Simulation summary

WZr₄C₅ in R-3m
functional: DFT-r2SCAN
density of states N(E) averaged over approximately EF ± 0.2 eV: 0.208 states/eV per atom

InAlNSb in R3m, +1% biaxial strain in the (0001) plane
functional: DFT-r2SCAN
remark: doubtful
mean carrier speed at the Fermi energy: 4.557 10⁵ m/s

ordered Ge₀.₁₈₇₅Si₀.₈₁₂₅ in Cm, -1.6% biaxial strain parallel to (001)
functional: GFN1-xTB (tight binding)
effective mass of electrons: 0.37 m₀

TaSbO5 in Pm
functional: DFT-PBE
remark: without LO-TO splitting
highest-frequency Γ mode without LO–TO splitting: 859 cm⁻¹

Be12Ta in I4/mmm
functional: PET-OMat-S (machine-learned potential)
C44: 149.6 GPa

FeB4 in Pnnm
functional: DFT-r2SCAN
volume: 7.1 Å^3/atom
experiment: volume 7.28 Å³/atom (diffraction)

WSSe, freestanding sheet
functional: DFT-PBE
lowest Γ-point phonon frequency excluding acoustic modes (imaginary reported as negative): 197.8 cm⁻¹

carbon dioxide (CO₂) in C222₁
functional: DFT-PBE
lowest Γ-point phonon frequency excluding acoustic modes (imaginary reported as negative): -119.7 cm⁻¹

Zr₂AgIn in P4mm
functional: PET-OMat-S (machine-learned potential)
bulk modulus B: 84 GPa

cubic calcium titanium trioxide
functional: AM05
volume: 11.4 Å^3/atom
experiment: CaTiO3 (Pnma): volume 11.17 Å³/atom (diffraction)

HfSiO4 in F-43m, -1% biaxial strain in the (001) plane
functional: DFT-PBE
lowest Γ-point phonon frequency excluding acoustic modes (imaginary reported as negative): 16.86 cm⁻¹
orientationally averaged electronic relative permittivity εr,∞: 2.233
experiment: unstrained HfSiO4 (phase not stated): electronic permittivity 3.8

NiFeSe2 in P-4m2
functional: DFT (LDA)
remark: not the ground state; doubtful
E_form: -0.30 eV/atom

ordered Hf₀.₅Zr₀.₅O₂ in P-4m2
functional: PBE0@PBE
calculated Eg^dir: 7.109 eV

CaCd2ZnO4 in Pm, +2.4% shear strain between [010] and [001]
functional: DFT-PBE
average nearest-neighbor distance ⟨dNN⟩: 2.114 Å
minimum distance from O to its nearest neighbors: 1.978 Å
largest O–ligand distance in the first coordination shell: 2.307 Å

Nb₂Pb₄C₃Ge₃ in P3m1
functional: DFT-PBE
volume: 22.5 Å^3/atom

zirconium oxide (ZrO₂) in P4₂/nmc, ε_[110] = -1.5%, uniaxial
functional: SCAN
calculated bandgap: 4.69 eV
experiment: unstrained ZrO2 (tetragonal, P42/nmc): band gap 5.8 eV

AlGaAs2 in P-4m2, on the lattice of AlGaP2
functional: DFT-PBE
reciprocal of the direction-averaged inverse hole effective mass: 0.198 m₀

gallium monotelluride (GaTe), freestanding sheet, uniaxial strain of +1% in the sheet plane, transverse to the shortest primitive vector
functional: PBEsol+D3
EA: 3.58 eV

rock-salt SnTe in Fm-3m, -2% biaxial strain in the (001) plane
functional: DFT-PBEsol
volume: 29.9 Å^3/atom
experiment: unstrained SnTe (Fm-3m): volume 31.45 Å³/atom (diffraction)

ordered PbS₀.₅Se₀.₅, freestanding sheet
functional: DFT-PBE
remark: doubtful
EA: 3.15 eV

In₂PBi in R3m, ε_[11-20] = -2.4%, uniaxial
functional: vdW-DF
density of states N(E) averaged over approximately EF ± 0.2 eV: 0.203 states/eV per atom
mean carrier speed at the Fermi energy: 3.668 10⁵ m/s
total energy per atom referenced to zero strain: 1.978 meV atom⁻¹
uniaxial stress (tension positive): -0.811 GPa

Fe₂Mo in P6₃/mmc, +2% biaxial strain parallel to (10-10)
functional: DFT-PBEsol
remark: doubtful
unit cell dimension c: 7.787 Å
density: 9.556 g/cm^3
average nearest-neighbor distance ⟨dNN⟩: 2.410 Å
minimum distance from Fe to its nearest neighbors: 2.242 Å
largest Fe–ligand distance in the first coordination shell: 2.399 Å
out-of-plane strain ε⊥ for the (10-10) orientation: -1.355 %
experiment: unstrained Fe2Mo (P63/mmc): a = 4.745, c = 7.734 Å (powder)

CrTi3ZrN5 in I4mm
functional: AM05
density of states N(E) averaged over approximately EF ± 0.2 eV: 0.373 states/eV per atom
spin polarisation of the electronic states near the Fermi level: -10.10 %
maximum site-projected spin moment: 2.354 Bohr magnetons

Fe in I4/mmm, -3.6% biaxial strain in the (110) plane, other dimensions held
functional: DFT-PBEsol
density of states N(E) averaged over approximately EF ± 0.4 eV: 1.351 states/eV per atom
maximum site-projected spin moment: 0.883 Bohr magnetons
total energy per atom referenced to zero strain: 47.38 meV atom⁻¹
average in-plane stress (tensile positive): -21.75 GPa
experiment: unstrained Fe (fcc, Fm-3m): ordered moment 0.7 μB (for Fe, metastable fcc phase)

ordered Ga₀.₅Al₀.₅P in P3m1, 0.5 GPa
functional: DFT-PBE
volume: 20.7 Å^3/atom

TaSb in P6₃/mmc
functional: DFT-PBE
density of states N(E) averaged over approximately EF ± 0.2 eV: 1.413 states/eV per atom

ordered Cs₀.₅Na₀.₅Cd₄Sb₃ in Pmmm
functional: DFT-PBE
calculated bandgap: 0.00 eV

L10 NiFe in P4/mmm, +0.5% biaxial strain parallel to (001)
functional: CHGNet 0.3.0 (machine-learned potential)
lowest Γ-point phonon frequency excluding acoustic modes (imaginary reported as negative): 120.6 cm⁻¹

FeTeS in P2₁/c, ε_[010] = +1%, uniaxial
functional: DFT-PBE
total energy per atom referenced to zero strain: 1.029 meV atom⁻¹
uniaxial stress (tension positive): 1.875 GPa

GeSSe in Pc
functional: TPSS
reciprocal of the direction-averaged inverse hole effective mass: 0.551 m₀

InGaAlN₃ in P3m1
functional: DFT (LDA)
calculated Eg^dir: 1.759 eV

InAlN2 in P-6m2
functional: HSE06@PBE
calculated Eg^dir: 2.381 eV
experiment: Al0.5In0.5N (alloy, wurtzite, P63mc): optical gap 2.56 eV (film, sputtered on sapphire, degenerate n-type 10^20-10^21 cm-3, Burstein-Moss shifted)